{"formula": "Ni20Zn3B6", "sg": "Fm-3m", "xc": "PBE", "volume per atom [A^3/atom]": 9.9, "measured": "volume 10.14 Å³/atom (diffraction)"}
{"formula": "orthorhombic CdZnSeTe", "sg": "Pmm2", "xc": "PET-OMat-S+D3(BJ) (machine-learned potential)", "remark": "without LO-TO splitting", "top zone-centre optical mode [cm⁻¹]": 185}
{"formula": "NbMo2", "sg": "I4/mmm", "xc": "PBE", "Debye temperature derived from elastic moduli [K]": 418.8}
{"formula": "ScGaO3", "sg": "R32", "xc": "GW (G₀W₀@PBE)", "calculated band gap Eg [eV]": 5.72}
{"formula": "wurtzite BAs", "case": "-2.4% biaxial strain in the (0001) plane", "xc": "PBE", "calculated band gap Eg [eV]": 1.00, "measured": "unstrained BAs (cubic (zinc blende), F-43m): band gap 1.82 eV (single crystal, 300 K, UV-visible absorption)"}
{"formula": "ilmenite-type MgGeO3", "case": "-0.75% uniaxial strain along [11-20]", "xc": "PET-MAD-S 1.6 (machine-learned potential)", "volume per atom [A^3/atom]": 9.7, "measured": "unstrained MgGeO3 (R-3): volume 9.67 Å³/atom (diffraction)"}
{"formula": "hexagonal TiTaAlC", "sg": "P-6m2", "xc": "r2SCAN", "near-Fermi-level density of states (DOS, window half-width ≈ 0.4 eV) [states/eV per atom]": 0.322, "total energy with respect to the P-3m1 configuration with 0% unlike-atom pairs [meV atom⁻¹]": 4.198}
{"formula": "orthorhombic FeCoNi2", "sg": "Pmm2", "case": "-1% uniaxial strain along [001]", "xc": "r2SCAN", "near-Fermi-level density of states (DOS, window half-width ≈ 0.2 eV) [states/eV per atom]": 0.891, "mean Fermi velocity ⟨vF⟩ [10⁵ m/s]": 2.979, "near-EF spin polarization [%]": -68.42, "maximum atom-resolved spin moment [μ_B]": 2.956}
{"formula": "Na4TeO5", "sg": "P-1", "case": "at 8 GPa", "xc": "PBE", "remark": "doubtful", "hole effective mass (harmonic mean over directions) [m_0]": 6.189}
{"formula": "hexagonal Mo2SeTe3", "sg": "P-6m2", "case": "+0.5% biaxial strain in the (0001) plane", "xc": "PBE", "calculated lowest direct bandgap [eV]": 0.535}
{"formula": "orthorhombic Eu3La3Ga2O10", "sg": "Fmm2", "xc": "HSE06", "net spin moment [Bohr magnetons per atom]": 1.11}
{"formula": "orthorhombic Mo2CoNi", "sg": "Pmmm", "case": "on the lattice of Fe2CoNi", "xc": "LDA", "remark": "doubtful", "mean Fermi velocity ⟨vF⟩ [10⁵ m/s]": 3.873}
{"formula": "Li2TaNbO6", "sg": "R3", "case": "+0.8% biaxial strain in the (0001) plane", "xc": "PET-MAD-S 1.6 (machine-learned potential)", "volume per atom [A^3/atom]": 10.6}
{"formula": "monoclinic Sn2CSiO8", "sg": "C2", "case": "+1% biaxial strain in the (100) plane", "xc": "PBE", "length of lattice vector a [Å]": 6.835, "b-axis length [Å]": 6.869, "unit-cell edge length c [Å]": 7.394, "density [g/cc]": 3.880, "average nearest-neighbor distance ⟨dNN⟩ [Å]": 1.598, "smallest first-neighbour distance of tin [Å]": 1.963}
{"formula": "rhombohedral HfV4C2N3", "sg": "R3m", "case": "at 8 GPa", "xc": "TPSS", "volume per atom [A^3/atom]": 9.2}
{"formula": "hexagonal CaNi4Si", "sg": "P6/mmm", "xc": "PBE", "volume per atom [A^3/atom]": 13.9}
{"formula": "CdS", "sg": "P63mc", "case": "at 0.5 GPa", "xc": "PBE", "remark": "without LO-TO splitting", "top zone-centre optical mode [cm⁻¹]": 285, "measured": "CdS (F-43m): highest zone-centre phonon 246 cm⁻¹ (film, 4.1 nm, 100 K, in situ resonant Raman)"}
{"formula": "cubic Ni2ZnGe", "sg": "Fm-3m", "xc": "r2SCAN", "lowest q = 0 optical phonon frequency ν_opt (minus sign if imaginary) [cm⁻¹]": 147.8}
{"formula": "tetragonal RuCuAl4", "sg": "P4/mmm", "case": "-1.5% biaxial strain in the (110) plane", "xc": "PBE", "near-Fermi-level density of states (DOS, window half-width ≈ 0.2 eV) [states/eV per atom]": 0.340, "strain energy [meV atom⁻¹]": 4.651, "avg. in-plane stress (+ = tension) [GPa]": -3.003}
{"formula": "hexagonal HfC", "sg": "P63mc", "xc": "PBE", "remark": "doubtful", "ε∞ (isotropic average)": 14.25}
{"formula": "rhombohedral KLiTa2O6", "sg": "R3m", "xc": "r2SCAN", "remark": "doubtful", "hole effective mass (harmonic mean over directions) [m_0]": 1.999}
{"formula": "rhombohedral InGaAl2P4", "sg": "R3m", "xc": "PBEsol", "effective mass of electrons [m_0]": 0.37}
{"formula": "rhombohedral GaInO3", "sg": "R3c", "case": "+3% biaxial strain in the (0001) plane", "xc": "HSE06@PBE", "calculated band gap Eg [eV]": 2.50, "measured": "unstrained GaInO3 (β-Ga2O3 type, C2/m): band gap 3.3 eV (approximate)"}
{"formula": "rhombohedral V4S7Se", "sg": "R3m", "xc": "PET-OMat-S (machine-learned potential)", "K0 [GPa]": 46}
{"formula": "2H-WSSe", "xc": "GFN1-xTB (tight binding)", "remark": "without LO-TO splitting", "top zone-centre optical mode [cm⁻¹]": 419, "measured": "WSSe (Janus 2H-type monolayer, P3m1): highest zone-centre phonon 423 cm⁻¹ (monolayer, 10 K, Raman)"}
{"formula": "orthorhombic CdZnGeO4", "sg": "Imma", "case": "+0.5% biaxial strain in the (010) plane", "xc": "r²SCAN0", "calculated lowest direct bandgap [eV]": 3.774}
{"formula": "orthorhombic TaRuIrCo", "sg": "Pmmm", "xc": "vdW-DF-cx", "near-Fermi-level density of states (DOS, window half-width ≈ 0.2 eV) [states/eV per atom]": 0.864, "mean Fermi velocity ⟨vF⟩ [10⁵ m/s]": 3.855}
{"formula": "trigonal InGaAlN3", "sg": "P3m1", "xc": "HSE06", "calculated lowest direct bandgap [eV]": 1.849}
{"formula": "MoP", "sg": "P-6m2", "case": "-1% uniaxial strain along [11-20]", "xc": "MACE-MPA-0 (machine-learned potential)", "volume per atom [A^3/atom]": 14.1, "measured": "unstrained MoP (P-6m2): volume 14.35 Å³/atom (diffraction)"}
{"formula": "tetragonal La2ScAlS6", "sg": "P4/mmm", "xc": "HSE06", "calculated band gap Eg [eV]": 1.67}
{"formula": "PbVO3", "sg": "P4mm", "xc": "MACE-MPA-0 (machine-learned potential)", "volume per atom [A^3/atom]": 14.9, "measured": "volume 13.53 Å³/atom (300 K, diffraction)"}
{"formula": "orthorhombic SiSn", "sg": "Pmma", "case": "+1.5% biaxial strain in the (001) plane", "xc": "PBE", "remark": "doubtful", "near-Fermi-level density of states (DOS, window half-width ≈ 0.2 eV) [states/eV per atom]": 0.061}